Simulation summary

1. Sr₂HfPt₄Ga₃ [#115]: SevenNet-l3i5 (machine-learned potential) V/N 20.8 Å^3/atom
2. cubic antiperovskite Ca3GeO [Pm-3m], at 1 GPa: PBEsol+D3(BJ) V/N 19.3 Å^3/atom [measured: Ca3GeO (Pm-3m) at ambient pressure: volume 21.14 Å³/atom (diffraction)]
3. AgCd₂InSe₄ [#121]: r²SCAN V/N 28.4 Å^3/atom
4. Al₃N₂P [#36]: PET-OMAD-S (machine-learned potential) V/N 13.0 Å^3/atom
5. In₆CN₂ [#12]: MACE-MPA-0 (machine-learned potential) V/N 18.1 Å^3/atom
6. Mn₄NbGa₃ [#139]: PBEsol V/N 12.7 Å^3/atom
7. Cr₄BC [#97], ε_biax = +1.6% in the (001) plane: PBEsol V/N 9.0 Å^3/atom
8. half-Heusler TiPtGe [F-43m], +1.5% uniaxial strain along [110]: r²SCAN V/N 17.6 Å^3/atom